Computed values

According to MACE-MPA-0 (machine-learned potential), La3B2C2As2 (C2/m) has a mean atomic volume of 20 Å³/atom. At the MS0 level, PtSrBr6 (R-3) shows a mean atomic volume of 31 Å³/atom. At the BLYP level, anti-La2O3-type Mg3N2 ((11-20)-plane biaxial strain: -3%) shows a mean atomic volume of 11 Å³/atom. At the LAK level, BiScCa2O6 (Fm-3m) shows a mean atomic volume of 14 Å³/atom. At the DFT-PBEsol level, FeTi2 (Fd-3m) shows a mean atomic volume of 14 Å³/atom. At the DFT-r2SCAN level, Cd2Co5Fe (I4/mmm) shows a mean atomic volume of 13 Å³/atom. At the HSE06+D3(BJ) level, C2H2Cl4 (P21/c) shows a mean atomic volume of 18 Å³/atom. Experiment gives C2H2Cl4 (P21/c) a volume of 18.25 Å³/atom (150 K, diffraction). At the MACE-MPA-0 (machine-learned potential) level, AlY3Te6 (R-3) (pressure: 1 GPa) shows a mean atomic volume of 32 Å³/atom. At the rev-vdW-DF2 level, PtTiTe4 (P2/m) shows a mean atomic volume of 27 Å³/atom. At the BEEF-vdW level, Sc3MgC (Cmmm) shows a mean atomic volume of 20 Å³/atom. According to MACE-MPA-0 (machine-learned potential), Ga7NP6 (R3m) has a mean atomic volume of 20 Å³/atom. According to EDIP (force field), 36H-SiC (P3m1) (uniaxially strained by +1.5% along [0001]) has a mean atomic volume of 10 Å³/atom. Experiment gives unstrained SiC (P3m1) a volume of 10.33 Å³/atom (diffraction). At the rev-vdW-DF2 level, Zr2SnS2Se4 (P3m1) shows a mean atomic volume of 25 Å³/atom. At the ωB97X level, AlLaBaO4 (I4mm) shows a mean atomic volume of 14 Å³/atom. At the DFT-r2SCAN level, Al5Ni3 (C2/m) ((001)-plane biaxial strain: +3%) shows a mean atomic volume of 13 Å³/atom. At the DFT-r2SCAN level, ordered NbAs0.5P0.5 (Cm) (uniaxially strained by +1.5% along [001]) shows a mean atomic volume of 17 Å³/atom. At the mBEEF level, TiZr2NbN2 (Amm2) shows a mean atomic volume of 14 Å³/atom. According to rev-vdW-DF2, C6H3I3 (P212121) (pressure: 6 GPa) has a mean atomic volume of 14 Å³/atom. Experiment gives C6H3I3 (P212121) at ambient pressure a volume of 18.62 Å³/atom (161 K, diffraction). According to DFT-PBEsol, Sn3Pb3C4Ge2 (P3m1) (at 1 GPa) has a mean atomic volume of 21 Å³/atom. According to DFT (LDA), In4P2BiSb (Pmm2) has a mean atomic volume of 30 Å³/atom. At the GFN1-xTB (tight binding) level, In7P4As3 (R3m) (R3m ordered phase, 43% dissimilar pairs) shows a mean atomic volume of 27 Å³/atom. According to DFT-PBEsol, Zn6NbZr (Amm2) has a mean atomic volume of 15 Å³/atom. According to DFT-r2SCAN, Ga2ZnV (I-4m2) (uniaxially strained by +1.2% along [001]) has a mean atomic volume of 14 Å³/atom. According to PET-MAD-S 1.6 (machine-learned potential), InIr2Y (P63/mmc) (uniaxially strained by +1.5% along [1-100]) has a mean atomic volume of 20 Å³/atom.